Formula	Space group	System	measured	Theory	Remark	Result
SnO2	C2/c	-	SnO2 (rutile, P42/mnm): formation enthalpy = -138.8 kcal/mol	MACE-MPA-0+D3(BJ) (machine-learned potential)	-	formation enthalpy -1.6 eV per atom
Pb₂SrInO₆	Fm-3m	-	-	revPBE	-	mean density of states in a window of roughly ±0.2 eV centred on EF 1.437 states/eV per atom
RbAu₃S₂	C2/m	-	-	PBEsol	-	theoretical minimum direct energy gap 1.438 eV
Be₅Pd	F-43m	+1% (110) biaxial strain	-	PBE	-	atomic volume 9 Å³/atom
Fe₃N₄	Fd-3m	-	-	RPBE	-	theoretical Eg 0.0 eV
Pb2YNbO6	Fm-3m	-	-	PBEsol	without LO-TO splitting	highest optical phonon frequency at Γ 838 1/cm
RuFe₂Ni	P4/mmm	at 5 GPa	-	PBE	-	mean density of states in a window of roughly ±0.2 eV centred on EF 1.338 states/eV per atom; spin polarization ratio near the Fermi energy -14.40 %; largest atomic spin magnetic moment 2.369 μ_B
Ti₆AlInC₂	Pmma	-	-	PBEsol	-	distance from Al to its farthest first-shell neighbor 2.947 Å
hexagonal HfB₂	-	+0.8% (0001) biaxial strain	unstrained HfB2 (P6/mmm): volume = 9.90 Å³/atom (diffraction)	MACE-MPA-0 (machine-learned potential)	-	atomic volume 10 Å³/atom
PtPdSn₈	C222	uniaxial [100] strain of +2%	-	PBE	-	atomic volume 25 Å³/atom
YCd₄PO₄	P4/mmm	(001) plane strained biaxially by +2.4%, remaining dimensions unchanged	-	LDA	-	E(ε) − E(0) 14.86 meV atom⁻¹; mean in-plane normal stress in the tension-positive convention 6.023 GPa
KLaO2	R-3m	+2.4% biaxial strain in the (10-10) plane	unstrained KLaO2 (R-3m): volume = 18.49 Å³/atom (diffraction)	PBE	-	atomic volume 20 Å³/atom